First-principles data

tetragonal LuNi$_{2}$O$_{4}$ [#88] by r²SCAN -> K$_{0}$ 198 GPa
hexagonal LaPt$_{2}$B [#180] by GGA-PBE -> K$_{0}$ 129 GPa
BiRuSe [P21/c] by r²SCAN -> K$_{0}$ 118 GPa
zircon-type scandium vanadate [#141] by r²SCAN -> K$_{0}$ 165 GPa; vs experiment: bulk modulus = 178 GPa (zircon, 300 K, high-pressure powder XRD)
LuCuSi [P63mc] by r²SCAN -> K$_{0}$ 102 GPa
trigonal LiYCu$_{2}$As$_{2}$ [#164] by r²SCAN -> K$_{0}$ 84 GPa
tetragonal K$_{2}$BaTa$_{2}$O$_{7}$ [#107] by r²SCAN -> K$_{0}$ 133 GPa
tetragonal SrRuZnP$_{2}$ [#129] by r²SCAN -> K$_{0}$ 79 GPa
half-Heusler TiRhSb [F-43m] by r2SCAN+rVV10 -> K$_{0}$ 159 GPa
cubic Lu$_{3}$MgN [#221] by r²SCAN -> K$_{0}$ 87 GPa
orthorhombic TiPdBe [#62] by r²SCAN -> K$_{0}$ 158 GPa
orthorhombic Tl$_{2}$HgSiTe$_{4}$ [#21] by r2SCAN+rVV10 -> K$_{0}$ 32 GPa
tetragonal V$_{5}$N$_{2}$H$_{4}$ [#139] by GGA-PBE -> K$_{0}$ 168 GPa
rock-salt ThC [Fm-3m] by r²SCAN -> K$_{0}$ 139 GPa; vs experiment: bulk modulus = 109 GPa
tetragonal NaTlTe$_{2}$ [#122] by r2SCAN+rVV10 -> K$_{0}$ 18 GPa
tetragonal CaTb$_{2}$Mg$_{2}$ [#139] by GGA-PBE -> K$_{0}$ 33 GPa
tetragonal EuVHO$_{2}$ [#123] by r²SCAN -> K$_{0}$ 146 GPa
cadmium ferrite (CdFe$_{2}$O$_{4}$) by r²SCAN -> K$_{0}$ 170 GPa
orthorhombic IrPS [#29] by GGA-PBE -> K$_{0}$ 189 GPa
hexagonal EuCuSi [#194] by r²SCAN -> K$_{0}$ 70 GPa
1T-lithium titanium disulfide [#164] by r²SCAN -> K$_{0}$ 61 GPa
V5Re2B8 [Immm] by GGA-PBE -> K$_{0}$ 304 GPa
Nb5Ge3 [I4/mcm] by r²SCAN -> K$_{0}$ 190 GPa
SrRh4BiAs2 [P4/mmm] by r²SCAN -> K$_{0}$ 93 GPa